HfIr7 (space group Fm-3m, #225); r2SCAN; bulk modulus B_0 339 GPa
Rb3PoF (space group Pm-3m, #221); mBEEF; directional harmonic mean hole mass ⟨1/m_h*⟩⁻¹ 0.706 m₀
AlCuS2 (space group R-3m, #166); HSE06; computed E_g^dir 3.403 eV; directional harmonic mean hole mass ⟨1/m_h*⟩⁻¹ 0.636 m₀ [measured: AlCuS2 (I-42d): band gap 3.58 eV (single crystal, A exciton series limit, low temperature, exciton reflectivity), hole mass 1.1 m_e (single crystal, heavy holes, topmost valence band V1, from exciton translation mass 1.0-1.3, exciton reflectivity analysis)]
La2CoSiGe (space group Cm, #8); vdW-DF-C09; D(E) averaged from about 0.2 eV below to about 0.2 eV above E_F 0.834 states/eV per atom
Cd2Sn2SiO8 (space group C2/m, #12), at 2.5 GPa; r2SCAN; cell length a 12.62 Å; b 3.100 Å; lattice parameter c 10.02 Å; density 6.279 g/cm3; average distance from each atom to its closest neighbor 1.942 Å; shortest bond length from Sn to its first coordination sphere 1.963 Å
UAuGa (space group P63/mmc, #194); PBEsol; magnetization M 0.9 μ_B/atom
CaCuFeGe2 (space group I-4m2, #119), +2.4% biaxial strain in the (001) plane; PBEsol+SOC (remark: not the ground state); D(E) averaged from about 0.2 eV below to about 0.2 eV above E_F 0.656 states/eV per atom; largest atomic spin magnetic moment 2.120 μB; maximum absolute m_orb over all atomic sites 0.074 μB
TaNb3As2P2 (space group C2, #5), +4.5% biaxial strain in the (001) plane; SCAN; D(E) averaged from about 0.2 eV below to about 0.2 eV above E_F 0.176 states/eV per atom
TiIrRhIn (space group I-4m2, #119); HSE06; D(E) averaged from about 0.2 eV below to about 0.2 eV above E_F 0.229 states/eV per atom; ⟨v_F⟩ 7.940 10⁵ m/s
Ta3Mo5 (space group Imm2), at 8 GPa; HSE06; cell volume per atom 16 Å^3/atom
Mo2CoPt2CuAl2 (space group P-4m2), on the lattice of Ti2CoPt2CuAl2; PBEsol; magnetization M 0.1 μ_B/atom
AgIn (space group P4mm), started as Cmm2; PBEsol; D(E) averaged from about 0.2 eV below to about 0.2 eV above E_F 0.385 states/eV per atom; total energy with respect to the P4mm structure -2.00 meV per atom
Zr2Ti2Si3GeTe4 (space group Pm, #6); r2SCAN (remark: doubtful: it includes the strain energy of another functional's geometry); total energy with respect to the Fmm2-ordered phase 3.300 meV per atom
L12 Ni3Sn (space group Pm-3m), +1% biaxial strain in the (001) plane; optB88-vdW (remark: doubtful: the average over energy may be far from the value at the Fermi level itself, and can even change the other way); D(E) averaged from about 0.2 eV below to about 0.2 eV above E_F 0.731 states/eV per atom
Mg2CuAlSe4 (space group I-42m, #121); vdW-DF; Debye temperature from elastic constants 258.9 K
Mo2N (space group I41/amd), +0.8% uniaxial strain along [110]; r2SCAN; cell volume per atom 12 Å^3/atom [measured: unstrained Mo2N (I41/amd): volume 11.76 Å³/atom (diffraction)]
BaRu2SiP (space group I4mm); r2SCAN; density 6.560 g/cm3; average distance from each atom to its closest neighbor 2.548 Å; cell length a 4.156 Å; lattice parameter c 11.68 Å; mean distance d_avg of the 4 nearest atoms from the Si site 2.345 Å
Ca4LiSn2 (space group R-3m, #166); r2SCAN; density 3.122 g/cm3; average distance from each atom to its closest neighbor 3.238 Å; cell length a 5.352 Å; lattice parameter c 26.03 Å; mean distance d_avg of the 8 nearest atoms from the Li site 3.330 Å
C2H2Cl4 (space group P21/c, #14); HSE06 (remark: doubtful); electron band mass 1.66 m₀
C10H24Cu2N4O8 (space group P-1), at 4 GPa; r2SCAN+D3(BJ) (remark: not the ground state; without LO-TO splitting); highest-frequency Γ mode without LO–TO splitting 3217 cm^-1
Cd3Be2STe4 (space group Cm, #8); r2SCAN; cell volume per atom 28 Å^3/atom
Rb2MgH4 (space group I4/mmm, #139), on the lattice of Cs2MgH4; PBEsol; bulk modulus B_0 10 GPa
Co2Pt2Ni3Al7 (space group P4/mmm), +1% biaxial strain in the (001) plane; SevenNet-0 (machine-learned potential); strain energy E_s 0.660 meV per atom; mean in-plane normal stress in the tension-positive convention 0.796 GPa
In5SbAs4 (space group I4/mmm, #139); PET-OMat-S (machine-learned potential); minimum optical phonon frequency ω_min at the Γ point (imaginary modes negative) -36.13 cm^-1
FePt3Pd8 (space group P2/m); PBEsol; computed energy band gap 0.0 eV
BaNiPb2 (space group Cmcm, #63), +1% uniaxial strain along [100]; r2SCAN+SOC; D(E) averaged from about 0.2 eV below to about 0.2 eV above E_F 0.637 states/eV per atom
NiAuPd3Ag (space group P-6m2, #187); PET-OMat-S (machine-learned potential); cell volume per atom 16 Å^3/atom
FeCo2Sn (space group P4/mmm, #123), -1.6% biaxial strain in the (001) plane; LDA; D(E) averaged from about 0.2 eV below to about 0.2 eV above E_F 1.087 states/eV per atom; ⟨v_F⟩ 2.155 10⁵ m/s; near-E_F spin polarization -64.05 %; largest atomic spin magnetic moment 2.752 μB
Ta3Ti3In2 (space group I4mm, #107); r2SCAN; D(E) averaged from about 0.2 eV below to about 0.2 eV above E_F 0.718 states/eV per atom; Voigt–Reuss–Hill shear modulus 68.11 GPa; Hill Young's modulus E_H 175.1 GPa; elastic constant C11 254.3 GPa; elastic constant C12 66.18 GPa; elastic constant C13 101.5 GPa
Nb2Sn2S7Se (space group P3m1); HSE06; D(E) averaged from about 0.4 eV below to about 0.4 eV above E_F 0.256 states/eV per atom
Sn3CdS4 (space group Pm-3m, #221), -1.6% biaxial strain in the (001) plane; r2SCAN; computed energy band gap 0.0 eV
Pt2Pd3 (space group I4/mmm, #139); EAM (force field); elastic constant C44 82.04 GPa; Poisson's ratio (Voigt–Reuss–Hill average) 0.387; v_L (polycrystal) 4.582 km s⁻¹; polycrystalline shear wave velocity 1.971 km s⁻¹; Debye temperature from elastic constants 270.6 K